Crystal	Space group	System	experiment	Theory	Result
orthorhombic MnFe$_2$Co	Pmmm	-	-	MACE-MPA-0 (machine-learned potential)	polycrystalline shear modulus in the Voigt-Reuss-Hill approximation 83.23 GPa; Young's modulus (Voigt–Reuss–Hill average) 213.7 GPa; Poisson's ratio (Voigt–Reuss–Hill average) 0.284; aggregate compressional wave velocity V$_P$ 5.849 km/s; transverse sound velocity v$_t$ of the polycrystalline aggregate 3.214 km/s; Debye temperature derived from elastic moduli 470.9 K
monoclinic CoNi$_2$Cu	C2/m	-	-	PET-OMat-S (machine-learned potential)	polycrystalline shear modulus in the Voigt-Reuss-Hill approximation 81.91 GPa; Young's modulus (Voigt–Reuss–Hill average) 214.3 GPa; Poisson's ratio (Voigt–Reuss–Hill average) 0.308; aggregate compressional wave velocity V$_P$ 5.715 km/s; transverse sound velocity v$_t$ of the polycrystalline aggregate 3.011 km/s; Debye temperature derived from elastic moduli 450.4 K
NbHfO4	R-3m, #166	-	-	SevenNet-l3i5 (machine-learned potential)	polycrystalline shear modulus in the Voigt-Reuss-Hill approximation 79.66 GPa; Young's modulus (Voigt–Reuss–Hill average) 215.6 GPa; elastic stiffness coefficient c$_{11}$ 346.3 GPa; elastic stiffness coefficient c$_{12}$ 180.9 GPa; elastic stiffness coefficient c$_{13}$ 210.9 GPa; elastic stiffness coefficient c$_{33}$ 305.3 GPa
CdAc4HgGe2	R-3m	-	-	PET-OMat-S (machine-learned potential)	polycrystalline shear modulus in the Voigt-Reuss-Hill approximation 13.70 GPa; Young's modulus (Voigt–Reuss–Hill average) 37.41 GPa; elastic stiffness coefficient c$_{11}$ 67.27 GPa; elastic stiffness coefficient c$_{12}$ 37.64 GPa; elastic stiffness coefficient c$_{13}$ 34.31 GPa; elastic stiffness coefficient c$_{33}$ 70.56 GPa
orthorhombic InAlAsBi	Pmm2	-	-	PET-MAD-S 1.6 (machine-learned potential)	polycrystalline shear modulus in the Voigt-Reuss-Hill approximation 25.04 GPa; Young's modulus (Voigt–Reuss–Hill average) 64.40 GPa; Poisson's ratio (Voigt–Reuss–Hill average) 0.286; aggregate compressional wave velocity V$_P$ 3.766 km/s; transverse sound velocity v$_t$ of the polycrystalline aggregate 2.063 km/s; Debye temperature derived from elastic moduli 220.3 K
rhombohedral Sc$_3$GaN$_4$	R$\bar{3}$m	constrained to the Sc$_3$InN$_4$ lattice	-	GGA-PBEsol	polycrystalline shear modulus in the Voigt-Reuss-Hill approximation 77.66 GPa; Young's modulus (Voigt–Reuss–Hill average) 200.0 GPa; elastic stiffness coefficient c$_{11}$ 334.2 GPa; elastic stiffness coefficient c$_{12}$ 92.56 GPa; elastic stiffness coefficient c$_{13}$ 48.60 GPa
orthorhombic SnGe	Pmma	-	-	GFN1-xTB (tight binding)	polycrystalline shear modulus in the Voigt-Reuss-Hill approximation 20.94 GPa; Young's modulus (Voigt–Reuss–Hill average) 56.83 GPa; Poisson's ratio (Voigt–Reuss–Hill average) 0.357; theoretical Vickers hardness (H$_v$, empirical model) 3.161 GPa; aggregate compressional wave velocity V$_P$ 4.098 km/s; transverse sound velocity v$_t$ of the polycrystalline aggregate 1.931 km/s
tetragonal Ba$_2$TaZrO$_6$	P4/mmm	-	-	MACE-MPA-0 (machine-learned potential)	polycrystalline shear modulus in the Voigt-Reuss-Hill approximation 77.25 GPa; Young's modulus (Voigt–Reuss–Hill average) 198.2 GPa; elastic stiffness coefficient c$_{11}$ 283.5 GPa; elastic stiffness coefficient c$_{12}$ 88.47 GPa; elastic stiffness coefficient c$_{13}$ 87.05 GPa; elastic stiffness coefficient c$_{33}$ 279.1 GPa
tetragonal Ba$_2$SnZrO$_6$	P4/mmm	-	-	AM05	polycrystalline shear modulus in the Voigt-Reuss-Hill approximation 95.77 GPa; Young's modulus (Voigt–Reuss–Hill average) 235.7 GPa; elastic stiffness coefficient c$_{11}$ 286.6 GPa; elastic stiffness coefficient c$_{12}$ 73.30 GPa; elastic stiffness coefficient c$_{13}$ 75.07 GPa
tetragonal Sr$_2$HfZrO$_6$	P4/m	-	-	MACE-MPA-0+D3(BJ) (machine-learned potential)	polycrystalline shear modulus in the Voigt-Reuss-Hill approximation 95.34 GPa; Young's modulus (Voigt–Reuss–Hill average) 237.1 GPa; elastic stiffness coefficient c$_{11}$ 243.6 GPa; elastic stiffness coefficient c$_{12}$ 89.63 GPa; elastic stiffness coefficient c$_{13}$ 95.88 GPa; elastic stiffness coefficient c$_{33}$ 357.4 GPa
KZnBi	P4/nmm	-	-	SevenNet-0 (machine-learned potential)	polycrystalline shear modulus in the Voigt-Reuss-Hill approximation 7.68 GPa; Young's modulus (Voigt–Reuss–Hill average) 20.32 GPa; elastic stiffness coefficient c$_{11}$ 37.86 GPa; elastic stiffness coefficient c$_{12}$ 10.03 GPa; elastic stiffness coefficient c$_{13}$ 13.74 GPa; elastic stiffness coefficient c$_{33}$ 23.65 GPa
cubic Hf$_3$N$_4$ (trihafnium tetranitride)	I$\bar{4}$3d	-	-	PET-OMat-S (machine-learned potential)	polycrystalline shear modulus in the Voigt-Reuss-Hill approximation 30.16 GPa; Young's modulus (Voigt–Reuss–Hill average) 84.63 GPa; elastic stiffness coefficient c$_{11}$ 165.5 GPa; elastic stiffness coefficient c$_{12}$ 135.7 GPa; elastic stiffness coefficient c$_{44}$ 48.22 GPa
2H-germanium	-	-	Ge (Fd-3m): shear modulus 53.82 GPa (298 K, quasi-isotropic), Young's modulus 132 GPa	GFN1-xTB (tight binding)	polycrystalline shear modulus in the Voigt-Reuss-Hill approximation 30.99 GPa; Young's modulus (Voigt–Reuss–Hill average) 80.99 GPa; elastic stiffness coefficient c$_{11}$ 114.8 GPa; elastic stiffness coefficient c$_{12}$ 54.82 GPa; elastic stiffness coefficient c$_{13}$ 40.29 GPa; elastic stiffness coefficient c$_{33}$ 128.2 GPa
hexagonal Ta$_2$NbN$_3$	P$\bar{6}$	-	-	PET-OMAD-S (machine-learned potential)	polycrystalline shear modulus in the Voigt-Reuss-Hill approximation 167.6 GPa; Young's modulus (Voigt–Reuss–Hill average) 420.2 GPa; elastic stiffness coefficient c$_{11}$ 467.0 GPa; elastic stiffness coefficient c$_{12}$ 209.8 GPa; elastic stiffness coefficient c$_{13}$ 151.8 GPa; elastic stiffness coefficient c$_{33}$ 602.7 GPa
cubic MgScAgTl	F$\bar{4}$3m	-	-	PET-OMat-S (machine-learned potential)	polycrystalline shear modulus in the Voigt-Reuss-Hill approximation 26.47 GPa; Young's modulus (Voigt–Reuss–Hill average) 69.35 GPa; elastic stiffness coefficient c$_{11}$ 79.06 GPa; elastic stiffness coefficient c$_{12}$ 51.76 GPa; elastic stiffness coefficient c$_{44}$ 41.15 GPa; Poisson's ratio (Voigt–Reuss–Hill average) 0.310
tetragonal CrMnP	P4/nmm	-	-	PET-OMat-S (machine-learned potential)	polycrystalline shear modulus in the Voigt-Reuss-Hill approximation 75.47 GPa; Young's modulus (Voigt–Reuss–Hill average) 192.1 GPa; elastic stiffness coefficient c$_{11}$ 197.4 GPa; elastic stiffness coefficient c$_{12}$ 156.9 GPa; elastic stiffness coefficient c$_{13}$ 69.72 GPa; elastic stiffness coefficient c$_{33}$ 279.9 GPa
trigonal ZrS$_2$ (zirconium disulphide)	P$\bar{3}$m1	-	-	r²SCAN+rVV10	polycrystalline shear modulus in the Voigt-Reuss-Hill approximation 25.83 GPa; Young's modulus (Voigt–Reuss–Hill average) 63.08 GPa; elastic stiffness coefficient c$_{11}$ 142.9 GPa; elastic stiffness coefficient c$_{12}$ 28.56 GPa; elastic stiffness coefficient c$_{13}$ 8.65 GPa
tetragonal Fe$_3$Pt$_2$Pd$_3$	P$\bar{4}$m2	-	-	EAM (force field)	polycrystalline shear modulus in the Voigt-Reuss-Hill approximation 59.02 GPa; Young's modulus (Voigt–Reuss–Hill average) 162.2 GPa; elastic stiffness coefficient c$_{11}$ 262.6 GPa; elastic stiffness coefficient c$_{12}$ 197.1 GPa; elastic stiffness coefficient c$_{13}$ 193.1 GPa; elastic stiffness coefficient c$_{33}$ 243.3 GPa
hexagonal CaAg$_5$	P6/mmm	-	-	MACE-MPA-0 (machine-learned potential)	polycrystalline shear modulus in the Voigt-Reuss-Hill approximation 25.77 GPa; Young's modulus (Voigt–Reuss–Hill average) 67.42 GPa; elastic stiffness coefficient c$_{11}$ 88.28 GPa; elastic stiffness coefficient c$_{12}$ 38.89 GPa; elastic stiffness coefficient c$_{13}$ 40.04 GPa; elastic stiffness coefficient c$_{33}$ 117.0 GPa
monoclinic MgZnTi$_2$O$_6$	Cm	-	-	MACE-MPA-0 (machine-learned potential)	polycrystalline shear modulus in the Voigt-Reuss-Hill approximation 48.67 GPa; Young's modulus (Voigt–Reuss–Hill average) 126.8 GPa; Poisson's ratio (Voigt–Reuss–Hill average) 0.302; aggregate compressional wave velocity V$_P$ 6.647 km/s; transverse sound velocity v$_t$ of the polycrystalline aggregate 3.537 km/s; Debye temperature derived from elastic moduli 513.8 K
orthorhombic Zn$_2$InAl$_3$	Fmm2	-	-	MACE-MPA-0 (machine-learned potential)	polycrystalline shear modulus in the Voigt-Reuss-Hill approximation 11.12 GPa; Young's modulus (Voigt–Reuss–Hill average) 31.36 GPa
cubic MnCo$_3$	Pm$\bar{3}$m	-	-	PET-OMat-S (machine-learned potential)	polycrystalline shear modulus in the Voigt-Reuss-Hill approximation 143.6 GPa; Young's modulus (Voigt–Reuss–Hill average) 299.4 GPa; elastic stiffness coefficient c$_{11}$ 221.7 GPa; elastic stiffness coefficient c$_{12}$ 52.69 GPa; elastic stiffness coefficient c$_{44}$ 204.9 GPa; Poisson's ratio (Voigt–Reuss–Hill average) 0.042
WZ indium monophosphide	-	-	InP (F-43m): shear modulus 34.3 GPa (isotropic average of measured elastic constants); InP (zincblende, F-43m): Young's modulus 92 GPa (single crystal, 300 K, any direction within (111) plane, derived from measured elastic constants, ultrasound velocity)	Vashishta (force field)	polycrystalline shear modulus in the Voigt-Reuss-Hill approximation 31.86 GPa; Young's modulus (Voigt–Reuss–Hill average) 82.64 GPa; elastic stiffness coefficient c$_{11}$ 105.0 GPa; elastic stiffness coefficient c$_{12}$ 43.20 GPa; elastic stiffness coefficient c$_{13}$ 46.54 GPa; elastic stiffness coefficient c$_{33}$ 131.2 GPa
triclinic HfTi$_5$N$_6$	P$\bar{1}$	-	-	MACE-MPA-0 (machine-learned potential)	polycrystalline shear modulus in the Voigt-Reuss-Hill approximation 150.4 GPa; Young's modulus (Voigt–Reuss–Hill average) 375.7 GPa; Poisson's ratio (Voigt–Reuss–Hill average) 0.249; aggregate compressional wave velocity V$_P$ 8.037 km/s; transverse sound velocity v$_t$ of the polycrystalline aggregate 4.648 km/s; Debye temperature derived from elastic moduli 713.6 K